Formula & Space group & Case & Method & Result & lab value \\
\hline
Cu$_2$CrOF$_4$ & Cmcm, No. 63 & - & r2SCAN meta-GGA & largest spin moment on one atom 2.960 μB & - \\
Mg2ZnO3 & P-3m1 & -1.5% uniaxial strain along [0001] & r2SCAN meta-GGA & volume 9.4 Å³/atom & - \\
Cu3Au-type TiPt$_3$ & - & - & optB88-vdW & volume 15.5 Å³/atom & volume 14.80 Å³/atom (diffraction) \\
InAgO & P4/mmm, No. 123 & - & DFT-LDA & density of states within about 0.2 eV of the Fermi level 0.272 states/eV per atom; mean Fermi velocity 5.289 10⁵ m/s; shear modulus (Hill average) 7.64 GPa; Young's modulus (Hill average) 22.33 GPa; elastic constant C11 100.4 GPa; elastic constant C12 89.51 GPa & - \\
T-yttrium tantalate & I4$_1$/a, No. 88 & - & PET-OMAD-S (machine-learned potential) & lowest optical phonon at the zone centre (negative if imaginary) 72.02 cm⁻¹ & - \\
HgPb$_3$STe$_3$ & Pmm2, No. 25 & - & PET-OMat-S (machine-learned potential) & lowest optical phonon at the zone centre (negative if imaginary) 23.01 cm⁻¹ & - \\
Sc$_2$BiFeO$_6$ & R3, No. 146 & biaxial ε$_∥$ = +4.5%, (11$\bar{2}$0) plane & DFT (PBEsol) & net moment 0.50 μB/atom & - \\
tetrataenite (NiFe) & - & +1% [100] uniaxial strain & MACE-MPA-0 (machine-learned potential) & energy relative to the unstrained cell 0.871 meV/atom; uniaxial stress, positive in tension 2.414 GPa & - \\